DFT results

Compound & Symmetry & Case & experimental value & Theory & Remark & Result \\
\hline
Be2PbGeAs4 & No. 82 & - & - & strained cells' levels (r2SCAN, without spin-orbit coupling) & - & CBM deformation potential E_def 0.7 eV \\
Ba2InSbSe5 & No. 36 & - & band gap 1.92 eV (powder) & HSE06 hybrid DFT & - & calculated minimum direct band gap 2.03 eV; calculated band gap in the presence of spin-orbit coupling 1.45 eV \\
Cu3Al & No. 59 & - & Cu3Al (bcc, Im-3m): Young's modulus 81.4 GPa (polycrystal, 873 K) & r2SCAN meta-GGA & - & modulus of elasticity in shear 53 GPa; elastic modulus (E) 143 GPa \\
Fe5Co4Ge & No. 166 & double counting: fixed, bands: r2scan, kelvin: 600, wavelength: 5000 & - & r2SCAN+DMFT at 600 K with a fixed double counting & - & calculated paramagnetic-state gap in the dynamical mean-field theory calculation of optical properties 0.0 eV; DMFT-calculated reflectivity R at λ = 5000 nm 83 %; α(5000 nm) from DMFT 27.4 per μm; DMFT optical spectral weight below 0.5 eV relative to band theory 55 %; share of incident solar energy absorbed by a flat surface in DMFT 33.3 %; light transmittance τv (metal film, thickness 10 nm, DMFT) 20 % \\
Cu3Au-type LiAu3 & - & - & - & the bands' velocities (r2SCAN, with PBEsol's spin-orbit correction) & - & plasma frequency (r2SCAN, with any SOC correction) 5.89 eV \\
Sm3Mg4Ga4 (110) & No. 71 & - & - & r2SCAN meta-GGA & - & surface energy σ 1.13 J m⁻² \\
Fe4Ir & I4/m & - & - & r2SCAN meta-GGA & - & enthalpy of formation -0.14 eV/atom \\
La3ZnO & No. 74 & - & - & r2SCAN meta-GGA & - & cell volume per atom 25.2 Å^3/atom \\
CaNd2ZrN4 & No. 42 & - & - & r2SCAN meta-GGA & 4f moments left out & magnetic moment per atom 0.00 Bohr magnetons per atom \\
BiGaO3 & No. 54 & - & - & r2SCAN, harmonic & - & lowest zone-center optical phonon frequency from r2SCAN (imaginary modes shown as negative) 20 cm^-1; highest optical phonon frequency at the Gamma point calculated with r2SCAN without LO/TO splitting 738 cm^-1; lowest phonon frequency at cell-doubling wave vectors from r2SCAN (negative values denote imaginary modes) 11 cm^-1; r2SCAN most negative phonon frequency (0 if no imaginary modes) 0 cm^-1; ω_max (r2SCAN) 738 cm^-1; first moment of the normalized r2SCAN phonon density of states 317 cm^-1 \\
LiScS2 & No. 166 & - & - & r2SCAN meta-GGA & - & r2SCAN-BTE phonon thermal conductivity at room temperature, maximised over all directions 6.84 W/(m·K) \\
PaVO5 & No. 15 & - & - & HSE06 hybrid DFT & - & calculated minimum direct band gap 4.44 eV \\
gamma-Nb4N3 & No. 139 & anion: N & - & r2SCAN meta-GGA & - & ΔE_rxn for hydrolytic decomposition yielding NH3 -0.91 eV per H₂O \\
Li2PtO2 & Immm & - & - & r2SCAN meta-GGA & - & r2SCAN-BTE κl ∥ a at room temperature 26.48 W/(m·K); κL along b at room temperature (r2SCAN, phonon BTE) 7.26 W/(m·K); lattice thermal conductivity κL in the c direction at room temperature from the phonon BTE with the r2SCAN functional 9.17 W/(m·K); MFP below which phonons contribute 50% of κ_lat at room temperature (r²SCAN, BTE) 28.1 nm; Tr(κL)/3 of the isotopically pure material at room temperature (BTE, r2SCAN functional) 14.43 W/(m·K); τ_4ph⁻¹/τ_tot⁻¹ for heat-carrying modes (r2SCAN-BTE, T = 300 K) 13.1 % \\
Tl2MnSnSe4 & No. 121 & - & - & HSE06 hybrid DFT & - & calculated minimum direct band gap 1.04 eV \\
CaNi3 & R-3m & - & - & r2SCAN meta-GGA & - & width of the spectral range with hyperbolic behavior 0.00 eV; CIE 1976 a,b chroma 5; CIE L* 81; CIELAB a* 0.00; b* 5; lowest plasma energy ħω_p over all polarisations 2.73 eV \\
MnCoGa2 (110) & No. 123 & - & - & r2SCAN meta-GGA & - & work function Φ 4.64 eV \\
Zr3ZnO & Cmcm & - & - & anisotropic Eliashberg theory in r2SCAN & - & Tc (anisotropic Eliashberg, r2SCAN, any SOC correction included) 1.4 K \\
chalcopyrite silver gallium telluride & - & - & thermal conductivity 1 W/(m K) (chalcopyrite, 300 K) & r2SCAN meta-GGA & - & r2SCAN-BTE κl ∥ a at room temperature 1.69 W/(m·K); κL along b at room temperature (r2SCAN, phonon BTE) 1.69 W/(m·K); lattice thermal conductivity κL in the c direction at room temperature from the phonon BTE with the r2SCAN functional 1.73 W/(m·K); MFP below which phonons contribute 50% of κ_lat at room temperature (r²SCAN, BTE) 72.1 nm; Tr(κL)/3 of the isotopically pure material at room temperature (BTE, r2SCAN functional) 1.71 W/(m·K); τ_4ph⁻¹/τ_tot⁻¹ for heat-carrying modes (r2SCAN-BTE, T = 300 K) 24.9 % \\
LuNiAl2 & No. 63 & - & - & r2SCAN meta-GGA & - & modulus of elasticity in shear 70 GPa; elastic modulus (E) 173 GPa \\
Sc2Zr5O13 & P1 & - & - & r2SCAN meta-GGA & - & enthalpy of formation -3.73 eV/atom \\
ErNi3Al9 & No. 155 & - & - & r2SCAN meta-GGA & - & width of the spectral range with hyperbolic behavior 0.00 eV; CIE 1976 a,b chroma 4; CIE L* 77; CIELAB a* 0.00; b* -4; lowest plasma energy ħω_p over all polarisations 3.22 eV \\
ZnHPO4·H2O & No. 1 & - & - & the Bethe-Salpeter equation for an X-ray absorption spectrum (on r2SCAN's bands) & at one of O's 5 sites & O K-edge XANES first-peak cross section (BSE) 2.80 Mb \\
zinc thioaluminate & No. 227 & - & - & Boltzmann equation in r2SCAN & - & relative coherence contribution to the lattice thermal conductivity at room temperature (BTE, r2SCAN) 4.75 %; ratio of largest to smallest principal lattice thermal conductivity at room temperature from the phonon Boltzmann equation at the r²SCAN level 1.00; minimum over directions of the r2SCAN lattice thermal conductivity (LTC) at room temperature 11.8 W/(m·K); ⟨Γ/ω⟩ (phonon BTE, r2SCAN, 300 K) 1.42 %; lattice thermal conductivity (κxx + κyy + κzz)/3 at room temperature (r2SCAN, BTE) 11.78 W/(m·K) \\